Computed values

Task: estimate the PBEsol result for Mg5SSe4 (Immm) (+2.4% uniaxial strain along [010]).
Answer: V/N 19.9 A^3/atom

Task: estimate the r2SCAN+rVV10 result for PdNb2Te6 (C2/m) (remark: without LO-TO splitting).
Answer: highest Γ-point phonon frequency 242 1/cm

Q: What does PBEsol give for hexagonal Ni$_3$Ta (P6$_3$/mmc, #194)?
A: The phonon-limited in-plane resistivity ρ$_{ab}$ at 300 K is 28.69 μΩ·cm, the c-axis electron-phonon resistivity at 300 K is 30.86 μΩ·cm, the electron-phonon coupling constant λ is 0.338 and the 300 K electron mean free path is 7.588 nm.

Q: What does PET-OMAD-S (machine-learned potential) give for tetragonal ordered Ga$_{0.5}$Al$_{0.5}$P (P-4m2, #115) (ε$_{biax}$ = +0.5% in the (001) plane)?
A: The V/N is 20.4 A^3/atom.

Task: estimate the r2SCAN result for rhombohedral ordered Mg$_{0.4}$Cd$_{0.6}$S$_{0.8}$Se$_{0.2}$ (R3m, #160).
Answer: lowest zone-centre optic mode frequency (negative when imaginary) 28.31 1/cm

Task: estimate the HSE06 result for LaCu2P2 (I4/mmm).
Answer: V/N 17.0 A^3/atom

Q: What does r2SCAN+D4 give for orthorhombic ordered Al$_{0.8}$Ga$_{0.2}$N (Immm, #71) (ε$_{biax}$ = -3.6% in the (001) plane) (remark: without LO-TO splitting)?
A: The highest Γ-point phonon frequency is 840 1/cm.

Q: What does r2SCAN give for Ag2ScAlO4 (P-6m2) (2 + 2 superlattice)?
A: The electron effective mass is 0.53 m₀.

Q: What does r2SCAN give for tetragonal lithium thiogallate (I-42d, #122)?
A: The V/N is 20.0 A^3/atom.
In experiments on LiGaS2 (Pna21), the volume is 20.01 Å³/atom (diffraction).

Task: estimate the PBEsol+DMFT result for CaTiN2 (I-42d).
Answer: maximum long-time d-shell magnetic moment in the paramagnetic phase 0.042 μB and largest unscreened (instantaneous) d-shell local moment 1.377 μB

Q: What does HSE06 give for Na2TlSbSe4 (I-42m) (on the lattice of Na2TlPSe4)?
A: The calculated band gap is 2.45 eV.

Q: What does HLE17 give for MgHg3SeSTe2 (Pm)?
A: The calculated E$_g$ (direct) is 0.342 eV.

Task: estimate the GW (G₀W₀@PBEsol) result for NiSi2 (Fm-3m).
Answer: calculated band gap 0.00 eV

Task: estimate the PET-MAD-S 1.6 (machine-learned potential) result for rhombohedral F$_6$PdSn (R-3, #148) (ε$_{biax}$ = -0.75% in the (0001) plane) (remark: without LO-TO splitting).
Answer: highest Γ-point phonon frequency 529 1/cm

Q: What does PBEsol give for trigonal As$_2$BaSr$_2$ (P-3m1, #164)?
A: The formation enthalpy is -1.11 eV per atom.

Q: What does HSE06 give for orthorhombic Ag$_3$FH$_2$ (Immm, #71) (under 1.5 GPa)?
A: The calculated band gap is 0.00 eV.

Q: What does LDA give for 8H-silicon carbide (under 2.5 GPa)?
A: The calculated E$_g$ (direct) is 2.813 eV.
In the lab, SiC (cubic, F-43m) at ambient pressure shows a smallest direct gap of 6.0 eV (300 K).

Q: What does r2SCAN give for trigonal BrCaNSr (P-3m1, #164)?
A: The formation enthalpy is -1.61 eV per atom.

Q: What does HSE06 give for tetragonal KO$_2$RbZn (I4mm, #107)?
A: The calculated E$_g$ (direct) is 3.329 eV.

Task: estimate the r2SCAN result for HfWS2Te2 (P3m1) (remark: doubtful: it includes the strain energy of another functional's geometry).
Answer: formation enthalpy -0.74 eV per atom

Q: What does rSCAN give for cubic MgPtRhSc (F-43m, #216) (remark: doubtful: it includes the strain energy of another functional's geometry)?
A: The formation enthalpy is -1.02 eV per atom.

Task: estimate the vdW-DF3-opt2 result for hexagonal As$_4$IKO$_6$ (P6/mmm, #191).
Answer: V/N 18.6 A^3/atom
In the lab, it shows a volume of 18.35 Å³/atom (diffraction).

Task: estimate the LDA result for tetragonal cesium tin trichloride (I4/mcm, #140) (with the lattice vectors of CsSnBr$_3$) (remark: without LO-TO splitting).
Answer: highest Γ-point phonon frequency 208 1/cm

Q: What does PBEsol give for monoclinic ordered CdSiAs$_{0.5}$P$_{1.5}$ (C2, #5) (remark: without LO-TO splitting)?
A: The highest Γ-point phonon frequency is 473 1/cm.

Q: What does PBEsol give for monoclinic S$_2$Se$_4$TeZn$_7$ (Cm, #8)?
A: The electron effective mass is 0.11 m₀.

Q: What does HSE06+D3 give for trigonal SSe$_3$SnZr (P3m1, #156) (under 1.5 GPa)?
A: The lowest zone-centre optic mode frequency (negative when imaginary) is 25.10 1/cm.

Task: estimate the HSE06 result for SrLaO4 (Cm) (+2.25% biaxial strain in the (100) plane, other dimensions held) (remark: without LO-TO splitting).
Answer: highest Γ-point phonon frequency 1222 1/cm

Task: estimate the HSE06 result for L12 Pt$_3$Zn (with the lattice vectors of CoPt$_3$) (remark: doubtful).
Answer: density of states within about 0.2 eV of the Fermi energy 0.699 states/eV per atom and average v$_F$ 4.940 10⁵ m/s

Q: What does r2SCAN give for tetragonal BF$_5$Na$_2$ (I4$_1$/amd, #141)?
A: The electron effective mass is 0.64 m₀.

Q: What does r2SCAN+D4 give for rhombohedral F$_3$Na$_3$O$_3$Te (R3, #146)?
A: The formation enthalpy is -2.13 eV per atom.

Q: What does N12 give for cubic AlAu$_2$Mg (Fm-3m, #225)?
A: The formation enthalpy is -0.41 eV per atom.

Task: estimate the r2SCAN result for monoclinic calcium pyrovanadate (C2/m, #12).
Answer: formation enthalpy -3.02 eV per atom
Experimentally, Ca2V2O7 (P-1) has a formation enthalpy of -3083 kJ/mol (298 K, Kubaschewski's thermochemical tables).